Computed values

| Crystal | Space group | System | Method | Volume [Å³/atom] | measured |
|---|---|---|---|---|---|
| PbTi₂SiO₆ | No. 225 | at 8 gigapascals | DFT-PBEsol | 11.2 | - |
| GaTaO₄ (gallium orthotantalate) | No. 1 | - | DFT-PBEsol | 10.8 | - |
| Cs₂PtBi₂ | No. 63 | - | DFT-PBEsol | 39.6 | - |
| Ti₂PtCuAl₂ | No. 187 | -2.4% uniaxial deformation along [11̄00] | CHGNet 0.3.0 (machine-learned potential) | 15.1 | - |
| Ni₃AgCu₄In₄ | No. 156 | - | SG4 | 14.6 | - |
| CdZrO3 | R-3c | - | N12 | 12.7 | - |
| InSe (indium(II) selenide) | No. 58 | - | rev-vdW-DF2 | 26.4 | - |
| CdS (cadmium monosulfide) | No. 156 | - | MACE-MPA-0 (machine-learned potential) | 26.3 | CdS (F-43m): volume = 24.81 Å³/atom (diffraction) |
| Pd8Ge | I4/mmm | - | HSE12 | 14.7 | - |
| LaCu₅ | No. 216 | - | SevenNet-0 (machine-learned potential) | 15.6 | - |
| Cu2HgSnSSe3 | Cm | -1.5% uniaxial strain along [001] | DFT-PBEsol | 23.2 | - |
| Ge5SSe3Te | I4mm | - | DFT-PBEsol | 22.3 | - |